Task: estimate the DFT (PBEsol) result for cubic ZrN (+3% biaxial strain in (001), no Poisson relaxation).
Answer: mean distance to the nearest neighbour 2.277 Å, shortest distance from Zr to its first shell of neighbours 2.277 Å and longest distance from Zr to its first shell of neighbours 2.346 Å

Q: What does DFT (PBE) give for NiAs-type MoN (+1.6% biaxial strain in (112̄0), no Poisson relaxation)?
A: The computed band gap is 0.00 eV.
When unstrained MoN (hexagonal, ordered, P63mc) is measured, the band gap is 0 eV (a metal, no gap).

Task: estimate the SevenNet-l3i5+D3(BJ) (machine-learned potential) result for Li2CO3 (C2/m).
Answer: formation energy -1.88 eV per atom
In the lab, Li2CO3 (C2/c) shows a formation enthalpy of -2.1 eV/atom (thermochemical compilation).

Task: estimate the DFT (PBEsol) result for SrPbBiTaO6 (Amm2) (Amm2 order with 100% unlike pairs).
Answer: formation energy -2.10 eV per atom

Q: What does DFT (PBE) give for Al6PAs3Sb2 (Cm) (at 4 GPa)?
A: The longest distance from Sb to its first shell of neighbours is 2.631 Å and the change in volume is -5.552 %.

Task: estimate the revPBE+D3(BJ) result for an ultrathin sheet of AgP₂BiSe₆ (under an in-plane biaxial strain of -3%) (remark: doubtful).
Answer: electron effective mass 0.23 electron masses

Task: estimate the rSCAN result for YNi₂B₂Ge (I4/mmm).
Answer: density of states within about 0.2 eV of the Fermi level 0.316 states/eV per atom

Task: estimate the DFT (PBEsol) result for WMo3Te8 (Pmm2) (remark: doubtful).
Answer: hole mass (harmonic mean over directions) 1.455 m_e

Q: What does GFN1-xTB (tight binding) give for GeSi4C5 (R3m)?
A: The density of states within about 0.2 eV of the Fermi level is 0.194 states/eV per atom.

Task: estimate the SevenNet-0 (machine-learned potential) result for Ge₃ZrTi₂O₉ (P4/mmm).
Answer: formation energy -1.96 eV per atom

Q: What does DFT (PBEsol) give for the magnesium zinc sulfide Mg₆ZnS₇ (R3̄m)?
A: The volume is 17.1 Å³ per atom.

Q: What does DFT-LDA give for the strontium selenide SrSe (Fm3̄m) (applied [001]–[110] shear of +1.2%)?
A: The static dielectric constant is 11.3.
In the lab, unstrained SrSe (Fm-3m) shows a static permittivity of 8.5.

Task: estimate the PBE0@PBE result for monoclinic Ga₂S₃ (remark: doubtful).
Answer: computed band gap 3.46 eV
In experiments on Ga2S3 (Cc), the band gap is 3.2 eV.

Task: estimate the DFT (PBE) result for SrRuO3 (I4/mcm).
Answer: density of states within about 0.2 eV of the Fermi level 0.437 states/eV per atom, spin polarisation near the Fermi level -36.00 %, largest spin moment on one atom 1.315 μB and energy relative to the C2/m structure -17.15 meV/atom
In the lab, SrRuO3 (perovskite, Pnma) shows an ordered moment of 1.4 μB (for Ru, neutron diffraction).

Task: estimate the HSE06 hybrid DFT result for Mn₂P₂S₃Se₃ (R3) ((0001) biaxial strain, ε = +0.5%).
Answer: computed smallest direct gap 2.615 eV and largest spin moment on one atom 4.468 μB
In experiments on unstrained MnPS1.5Se1.5 (alloy, layered rhombohedral, MnPSe3 type, R-3), the ordered moment is 4.37 μB (for Mn, 15 K, neutron magnetic PDF).

Task: estimate the SevenNet-l3i5 (machine-learned potential) result for the tantalum niobium oxide TaNbO₅ (P1) (ordered P1 structure with 33% unlike-atom pairs).
Answer: formation energy -2.68 eV per atom

Task: estimate the DFT (PBE) result for the cesium lithium lutetium chloride Cs₂LiLuCl₆ (Fm3̄m).
Answer: density 3.763 g/cm³, mean distance to the nearest neighbour 2.825 Å, lattice constant a 10.53 Å and mean distance from the Lu site to its 6 nearest neighbours 2.591 Å
Experiment gives it a = 10.409 Å (elpasolite).

Task: estimate the r2SCAN meta-GGA result for CaB2MnO6 (R-3).
Answer: largest spin moment on one atom 2.940 μB

Task: estimate the PET-MAD-S 1.6 (machine-learned potential) result for Pb2Zn3SeTe4 (Imm2) (remark: without LO-TO splitting).
Answer: highest zone-center phonon 195 cm⁻¹

Task: estimate the revPBE result for rhombohedral LaGaO₃ (R3c starting geometry) (remark: doubtful: it includes the strain energy of another functional's geometry).
Answer: formation energy -2.49 eV per atom

Task: estimate the GLLB-SC result for the Li-Bi compound Li₃Bi (P6₃/mmc) (ε_[0001] = -1.6%, uniaxial).
Answer: computed band gap 1.24 eV
Measurements on unstrained Li3Bi (Fm-3m) find a band gap of 0.7 eV (thermal gap).

Task: estimate the DFT (PBE) result for the manganese nickel chloride MnNiCl₄ (Cmmm).
Answer: largest spin moment on one atom 4.289 μB

Q: What does PET-OMat-S+D3(BJ) (machine-learned potential) give for the lanthanum tantalum niobium oxide La₂TaNbO₈ (C2) ((100) biaxial strain, ε = -1.5%)?
A: The energy relative to the unstrained cell is 3.651 meV/atom and the mean in-plane stress, positive in tension is -2.978 GPa.

Task: estimate the DFT-LDA result for BaGeCl₄ (P4/nmm).
Answer: hole mass (harmonic mean over directions) 7.750 m_e

Q: What does MACE-MPA-0 (machine-learned potential) give for the sodium copper niobium oxide Na₂CuNbO₄ (P6̄m2)?
A: The lowest optical phonon at the zone centre (negative if imaginary) is -54.04 cm⁻¹.

Task: estimate the DFT (PBE) result for Ta₃Nb₃C₄N₂ (Pm) (ε_[001] = +3%, uniaxial).
Answer: longest distance from Nb to its first shell of neighbours 2.220 Å and mean transverse strain -0.861 %

Task: estimate the DFT (PBEsol) result for GeSi₃ (C2/m) (at a pressure of 2 GPa).
Answer: lowest optical phonon at the zone centre (negative if imaginary) 84.21 cm⁻¹

Task: estimate the PBE+D3 result for SnCO₄ (I4̄).
Answer: electron effective mass 0.61 electron masses

Task: estimate the MACE-MPA-0+D3(BJ) (machine-learned potential) result for Y2GaAl3N6 (Cm) (remark: without LO-TO splitting).
Answer: highest zone-center phonon 718 cm⁻¹

Q: What does DFT-LDA give for GeSi₅N₈ (I4̄) (+2% biaxial strain in (110), no Poisson relaxation)?
A: The electron effective mass is 0.74 electron masses.

Q: What does r2SCAN meta-GGA give for the aluminum boride AlB₂ (P6/mmm)?
A: The lowest optical phonon at the zone centre (negative if imaginary) is 305.1 cm⁻¹.

Q: What does MACE-MPA-0 (machine-learned potential) give for the copper cadmium zinc oxide CuCdZn₂O₄ (Pm) (remark: without LO-TO splitting)?
A: The highest zone-center phonon is 513 cm⁻¹.